Experiment gives O3PbTi (P4mm) a volume of 12.68 Å³/atom (298 K, diffraction). At the PBE level, O3PbTi (Amm2, No. 38) shows an average volume per atom of 13 Å³/atom. As measured, GaP (F-43m) has a volume of 20.24 Å³/atom (diffraction). At the MACE-MPA-0 (machine-learned potential) level, zinc-blende GaP (F-43m) shows an average volume per atom of 21 Å³/atom. Experimentally, La (P63/mmc) has a volume of 37.42 Å³/atom (diffraction). At the CHGNet 0.3.0 (machine-learned potential) level, dhcp La (started as P63/mmc) shows an average volume per atom of 38 Å³/atom. At the PBE+D3(BJ) level, MgO2Sn (P4mm, No. 99) shows an average volume per atom of 17 Å³/atom. According to AM05, GePt2Si (P4/mmm, No. 123) has an average volume per atom of 15 Å³/atom. At the PET-OMat-S (machine-learned potential) level, NbTaW2 (C2/m, No. 12) (C2/m order with 44% unlike pairs) shows an average volume per atom of 17 Å³/atom. According to PBE, GeSc2SeTe3 (Imm2, No. 44) has an average volume per atom of 28 Å³/atom. At the CHGNet 0.3.0 (machine-learned potential) level, Mg5ZnO6 (C2/m) (-2.4% uniaxial strain along [100]) shows an average volume per atom of 10 Å³/atom. According to r2SCAN, N2TiZr (C2/m, No. 12) (-1.5% uniaxial strain along [001]) has an average volume per atom of 11 Å³/atom. Experiment gives unstrained Si2W (I4/mmm) a volume of 13.48 Å³/atom (diffraction). At the MACE-MPA-0 (machine-learned potential) level, C11b Si2W (-0.8% biaxial strain in the (001) plane) shows an average volume per atom of 13 Å³/atom. According to r2SCAN, BaGeHSc (P-6m2, No. 187) has an average volume per atom of 23 Å³/atom. According to PBEsol, Nb2O9Pb3Zr (P4/mmm, No. 123) (+2% biaxial strain in the (001) plane) has an average volume per atom of 14 Å³/atom. As measured, unstrained Li2O (Fm-3m) has a volume of 8.26 Å³/atom (diffraction). According to PBE, Li2O (Fm-3m, No. 225) (-2% biaxial strain in the (111) plane) has an average volume per atom of 8 Å³/atom. According to GFN1-xTB (tight binding), Ge5Si (Imm2, No. 44) (-0.5% biaxial strain in the (001) plane) has an average volume per atom of 24 Å³/atom. At the PET-OMat-S (machine-learned potential) level, ScInAl2N4 (P2/m) (-1% biaxial strain in the (001) plane) shows an average volume per atom of 10 Å³/atom. In the lab, B6Ba (Pm-3m) shows a volume of 11.11 Å³/atom (diffraction). At the PBE level, B6Ba (Pm-3m, No. 221) shows an average volume per atom of 11 Å³/atom. At the MACE-MPA-0 (machine-learned potential) level, Ge8Si7Sn (Cm, No. 8) (+2.4% biaxial strain in the (100) plane) shows an average volume per atom of 23 Å³/atom. According to GFN1-xTB (tight binding), Al4AsP3 (Pmm2, No. 25) has an average volume per atom of 21 Å³/atom. According to GFN1-xTB (tight binding), CuPt-ordered GaAlAs2 (R3m) (+1.2% uniaxial strain along [0001]) has an average volume per atom of 23 Å³/atom. According to GFN1-xTB (tight binding), Ge3C (P3m1) has an average volume per atom of 18 Å³/atom. According to PBEsol, Ge2Si2Ti3V (Pm, No. 6) (-2.4% biaxial strain in the (010) plane) has an average volume per atom of 14 Å³/atom. According to PET-MAD-S 1.6 (machine-learned potential), spinel CdGa2O4 (Fd-3m) has an average volume per atom of 11 Å³/atom. According to PBE, Hf3TiV8 (R3m, No. 160) has an average volume per atom of 16 Å³/atom. At the PBEsol level, MgO2Zn (Pmn21, No. 31) shows an average volume per atom of 12 Å³/atom. At the PET-OMat-S+D3(BJ) (machine-learned potential) level, Ag2NbO6Ta (R3, No. 146) (+1% biaxial strain in the (0001) plane) shows an average volume per atom of 12 Å³/atom. Measurements on unstrained CdTe (F-43m) find a volume of 34.01 Å³/atom (diffraction). According to bond-order (force field), CdTe (+1.2% uniaxial strain along [110]) has an average volume per atom of 34 Å³/atom. According to PBEsol, Cd2Hg6S5Se3 (P3m1, No. 156) has an average volume per atom of 27 Å³/atom. According to PBE+D3(BJ), SnTe4V (P2/m, No. 10) has an average volume per atom of 28 Å³/atom. At the MACE-MPA-0 (machine-learned potential) level, CsCNO (Pnma) shows an average volume per atom of 25 Å³/atom. At the PBEsol level, huntite-type B4Ga3O12Y (R32, No. 155) shows an average volume per atom of 10 Å³/atom. According to SevenNet-l3i5 (machine-learned potential), Ni4InSi (P-6m2) has an average volume per atom of 12 Å³/atom. At the rigid-ion Morse (force field) level, BaO6SrTi2 (R3m, No. 160) (+2% biaxial strain in the (0001) plane) (remark: doubtful) shows an average volume per atom of 13 Å³/atom.